## C20H16Br2 [P-1], (001) plane strained biaxially by +0.8%
HSE06+D3 results
unit-cell parameter a: 4.494 Å
b-axis length: 7.538 Å
lattice parameter c: 12.43 Å
D_calc: 1.685 g/cm³
average nearest-neighbor distance ⟨d_NN⟩: 1.180 Å
smallest first-neighbour distance of hydrogen: 1.082 Å

## Rh3Li2 [R-3m]
r²SCAN results
mean atomic volume: 14 Å3/atom

## C6H15N3O7 [P2_1]
r²SCAN+D3(BJ) results
remark: doubtful: two programs disagree under rVV10
unit-cell parameter a: 7.596 Å
experiment: a = 7.851, b = 5.441, c = 12.806 Å (X-ray diffraction, on the paper's own axes)

## scheelite-type NaO4I [I41/a], -0.5% biaxial strain in the (001) plane
HSE06@PBE results
calculated E_g^dir: 3.968 eV

## LaTiAgN [Cmcm], on the lattice of LaZrAgN
OFR2 results
average DOS within approximately ±0.2 eV of the Fermi level: 0.813 states/eV per atom

## FeSi2 [P6/mmm]
TM results
net magnetic moment μ: 0.8 μ_B/atom

## Co2PdSiO4 [Fmm2], (001) plane strained biaxially by -3%
mBEEF results
net magnetic moment μ: 0.8 μ_B/atom

## Ni3Au2Zn3 [P-4m2], -0.75% uniaxial strain along [001]
r²SCAN results
mean atomic volume: 13 Å3/atom